Calculated properties

1. Al$_{4}$Te$_{2}$SeS (space group P3m1): PET-OMAD-S+D3(BJ) (machine-learned potential) ΔE$_{f}$ -0.4 eV/atom
2. ordered W$_{0.5}$Mo$_{0.5}$Te$_{2}$ (space group P$\bar{6}$m2), neutral vacancy on the tungsten sublattice, 24-atom cell, μ$_{i}$ = μ$_{i}$(pure element): PET-OMAD-S (machine-learned potential) (remark: doubtful: it includes the strain energy of another functional's geometry) formation enthalpy 2.2 eV
3. rock salt LuSe (110) surface, 7.8 Å thin film: PBE density of electronic states g(E) within roughly 0.2 eV on either side of the Fermi level 0.509 states/eV per atom
4. rhombohedral GeTe: PBEsol volume 26 Å^3/atom; vs expt.: GeTe (Fm-3m): volume 27.16 Å³/atom (diffraction)
5. wurtzite InP (10$\bar{1}$0) surface, 3.6 Å thin film: PBEsol ionisation energy 5.3 eV; vs expt.: InP (phase not stated): ionisation energy 5.69 eV (photothreshold)
6. WMo3SeTe7 (space group Pm): PBE+D3(BJ) avg. interlayer spacing 13.21 Å
7. ordered Sc$_{0.5}$Al$_{0.5}$N (11$\bar{2}$0) surface (space group P3m1), 5.0 Å thin film: PBEsol calculated band gap 1.7 eV
8. Al$_{5}$Sb$_{2}$P$_{2}$As (space group C2): MACE-MPA-0 (machine-learned potential) ΔE$_{f}$ -0.4 eV/atom
9. Zr$_{2}$CN (space group R$\bar{3}$m): PBEsol a 3.263 Å, c lattice constant 16.00 Å
10. BiCoZr (space group F$\bar{4}$3m): PBEsol volume 19 Å^3/atom
11. NiRuSi$_{4}$ (101) surface (space group P4/mmm), 9.6 Å thin film: PBE mean nearest-neighbour distance 2.352 Å, extent of the slab's atomic coordinates along the surface normal 7.768 Å, minimum atomic pair distance r$_{min}$ 2.301 Å
12. CGeSi6 (space group P3m1), (11-20) surface, 5.5 Å film: PBE density of electronic states g(E) within roughly 0.2 eV on either side of the Fermi level 0.280 states/eV per atom
13. Os2P2NCl (space group Pc): PET-OMAD-S (machine-learned potential) Voigt–Reuss–Hill shear modulus 123.0 GPa, VRH Young's modulus 306.0 GPa
14. GaAlN2 (space group P-4m2), (100) surface, 14.1 Å film: PBEsol conduction band minimum below the vacuum level 3.6 eV
15. MoMnN$_{2}$ (space group P6$_{3}$/mmc): LDA density of electronic states g(E) within roughly 0.2 eV on either side of the Fermi level 0.474 states/eV per atom, largest on-site spin moment 1.812 Bohr magnetons
16. beta-Sn$_{3}$N$_{4}$ (0001) surface (space group P6$_{3}$/m), 6.9 Å thin film: r2SCAN+D3(BJ)+SOC (remark: doubtful: it includes the strain energy of another functional's geometry) surface energy γ 1.7 J/m2